r2SCAN gives Zr5In2C3 (R-3m) a volume of 17.3 Å³ per atom.

r2SCAN gives YZr2Cu (Immm, No. 71) a volume of 22.2 Å³ per atom.

r2SCAN predicts that Ni5Pt7 (Pmmm, No. 47) has a volume of 13.7 Å³ per atom.

r2SCAN gives La2BiNF (I-4m2, No. 119) a volume of 24.0 Å³ per atom.

r2SCAN predicts that Ba8PtAu2In (P2/m, No. 10) has a volume of 50.1 Å³ per atom.

r2SCAN+U+rVV10 gives InCrVCl6 (P312, No. 149) a volume of 26.1 Å³ per atom.

r2SCAN gives SrY5In3 (P63/mcm, No. 193) a volume of 29.4 Å³ per atom.

r2SCAN predicts that La3NiAu (C2/m, No. 12) has a volume of 28.2 Å³ per atom.

r2SCAN gives L12 YPt3 (Pm-3m, No. 221) a volume of 17.2 Å³ per atom. In the lab, it shows a volume of 16.93 Å³/atom (diffraction).

r2SCAN+rVV10 gives BaIn4Se7 (Pmn21, No. 31) a volume of 29.7 Å³ per atom.

r2SCAN gives SrBi4Cu3O12 (Im-3, No. 204) a volume of 13.4 Å³ per atom.

r2SCAN+rVV10 gives KPb2InCl6 (R3) a volume of 30.6 Å³ per atom.